DFT results

| Crystal | Space group | System | Functional | Remark | Result | experimental value |
|---|---|---|---|---|---|---|
| SrAg₂GaGe | I4mm, tetragonal | - | HSE06 | - | calculated electronic band gap 0.0 eV | - |
| RbRhTe₂ | R3m, rhombohedral | - | MS1 | - | calculated Eg (direct) 1.044 eV | - |
| T′-La2CuO4 | I4/mmm | +3% biaxial strain in the (110) plane, other dimensions held | HSE06 | - | wavenumber of the lowest-lying optical phonon at the Brillouin zone centre (negative if imaginary) 93.35 1/cm | - |
| Al₃N₂Sb | I4̄m2, tetragonal | - | LDA | - | DOS near EF (about ±0.2 eV) 0.329 states/eV per atom | - |
| Ta₃Co₃Rh₂ | Amm2, orthorhombic | - | SevenNet-0 (machine-learned potential) | - | largest normal-mode wavenumber at the simulation cell's Brillouin-zone center 184.2 1/cm; mixing enthalpy with respect to Cmmm Ta₃Rh₅ and Cmmm Ta₃Co₅ 31.99 meV/atom | - |
| KNa₂LaI₆ | R3, rhombohedral | +1% biaxial strain in the (0001) plane | PBE0 | - | calculated Eg (direct) 5.324 eV | - |
| zircon-type hafnium orthosilicate | - | -3% uniaxial strain along [110] | PBEsol | - | wavenumber of the lowest-lying optical phonon at the Brillouin zone centre (negative if imaginary) 126.8 1/cm; Tr(κL)/3 at 300 K 19.48 W/mK; phonon thermal conductivity κph in the plane normal to c at 300 K 19.23 W/mK; lattice contribution to the c-axis thermal conductivity at 300 K 19.96 W/mK; Tr(κL)/3 at 300 K with zero isotopic mass variance 19.59 W/mK | unstrained HfSiO4 (I41/amd): thermal conductivity = 13.3 W/(m K) (polycrystal, 97.6% dense, 303 K, laser flash and hot disk) |
| B₃N₂P | Imm2, orthorhombic | +3.6% biaxial strain in the (100) plane | GFN1-xTB (tight binding) | - | calculated Eg (direct) 3.174 eV | - |
| La₆AlInC₂ | Fm3̄m, cubic | - | HSE06 | - | DOS near EF (about ±0.4 eV) 0.499 states/eV per atom; Voigt–Reuss–Hill shear modulus 42.93 GPa; Hill Young's modulus EH 103.8 GPa; largest normal-mode wavenumber at the simulation cell's Brillouin-zone center 399.2 1/cm; νH 0.209; vL (polycrystal) 4.503 km/s | - |
| NbNi₆Ga | P6̄m2, hexagonal | - | r2SCAN | - | calculated electronic band gap 0.0 eV | - |
| Ga₅AlPBi₅ | P3m1, trigonal | - | LDA | doubtful: it includes the strain energy of another functional's geometry | formation energy from the elements 0.0 eV/atom | - |
| CdZrN₂ | R3̄m, rhombohedral | - | LDA | - | Voigt–Reuss–Hill shear modulus 74.03 GPa; Hill Young's modulus EH 197.9 GPa; elastic stiffness coefficient c11 412.2 GPa; elastic stiffness coefficient c12 127.9 GPa; elastic stiffness coefficient c13 116.3 GPa | - |